ScCrO3 in Pnma by PBE+U → a-axis lattice constant 5.411 Å, cell length b 7.561 Å, unit-cell edge length c 5.093 Å [experiment: a = 5.361, b = 7.385, c = 5.03 Å (1.5 K, neutron powder diffraction, on the paper's own axes)]
F5Mn3O in P-1, ε_biax = +4.5% in the (001) plane by CHGNet 0.3.0 (machine-learned potential) (remark: not the ground state) → E_strain 11.69 meV atom⁻¹, avg. in-plane stress (+ = tension) 2.799 GPa
WZ InP, ε_biax = -2% in the (0001) plane by PBE+D3(BJ) → average volume per atom 25 A^3/atom [experiment: unstrained InP (F-43m): volume 25.41 Å³/atom (diffraction)]
fluorite-type F2Mg in Fm-3m by HSE03 → calculated energy gap 8.3 eV [experiment: F2Mg (P42/mnm): band gap 12.0 eV]